First-principles data

ISb$_2$TeY$_2$ [P4/nmm, tetragonal] | GGA-PBE | average volume per atom 31.2 Å^3/atom
Ruddlesden-Popper Ba$_2$O$_4$Zr | r²SCAN | average volume per atom 16.9 Å^3/atom [experiment: volume = 17.16 Å³/atom (diffraction)]
Br$_5$K$_2$NbO [P4mm, tetragonal] | r²SCAN+rVV10 | average volume per atom 27.5 Å^3/atom
Na4CuAgSb2 [C2/m] | r²SCAN+rVV10 | average volume per atom 24.8 Å^3/atom
O$_5$Rb$_4$Sb$_2$ [P2$_1$/m, monoclinic] | r²SCAN+rVV10 | average volume per atom 22.7 Å^3/atom
Ca$_2$MgPd$_2$ [Immm, orthorhombic] | r²SCAN | average volume per atom 22.6 Å^3/atom
Ga$_3$Y$_5$ [C2/m, monoclinic] | r²SCAN | average volume per atom 26.2 Å^3/atom [experiment: Ga3Y5 (P4/ncc): volume = 25.85 Å³/atom (diffraction)]
LuAlF6 [Pn-3] | r²SCAN | average volume per atom 14.6 Å^3/atom
BaCl$_6$LaLi [P3, trigonal] | r²SCAN+rVV10 | average volume per atom 24.7 Å^3/atom
CaLuNi [Cmcm, orthorhombic] | r²SCAN | average volume per atom 25.9 Å^3/atom
B$_2$C$_3$Th$_3$ [P2/m, monoclinic] | r²SCAN+rVV10 | average volume per atom 16.0 Å^3/atom
Cs$_2$ThO$_3$ (cesium thorate) [P6$_3$/mcm, hexagonal] | r²SCAN | average volume per atom 23.5 Å^3/atom
TeZr$_3$ [I$\bar{4}$, tetragonal] | r²SCAN | average volume per atom 23.0 Å^3/atom
Ir$_3$Ni$_2$Y [P6/mmm, hexagonal] | r²SCAN | average volume per atom 15.6 Å^3/atom
NpIr2Si2 [P4/nmm] | r²SCAN | average volume per atom 16.9 Å^3/atom
H$_4$RhSr$_2$ [I4/mmm, tetragonal] | r²SCAN | average volume per atom 15.4 Å^3/atom
Mg$_3$PbS [Pm$\bar{3}$m, cubic] | r²SCAN+rVV10 | average volume per atom 22.4 Å^3/atom
YAl4B [P6/mmm] | GGA-PBE | average volume per atom 16.6 Å^3/atom
Cs$_2$Hg$_3$I$_8$ [Cm, monoclinic] | r²SCAN+rVV10 | average volume per atom 44.3 Å^3/atom [experiment: volume = 45.23 Å³/atom (294 K, diffraction)]
H$_4$Na$_2$O$_6$ [C2/m, monoclinic] | HSE | average volume per atom 12.5 Å^3/atom
PbTiTeO6 [P312] | r²SCAN | average volume per atom 14.1 Å^3/atom
InPtSn [F$\bar{4}$3m, cubic] | r²SCAN+rVV10 | average volume per atom 21.9 Å^3/atom
RhSbSc [F$\bar{4}$3m, cubic] | GGA-PBEsol | average volume per atom 20.3 Å^3/atom
BeCaSi [P$\bar{6}$m2, hexagonal] | r²SCAN+rVV10 | average volume per atom 18.9 Å^3/atom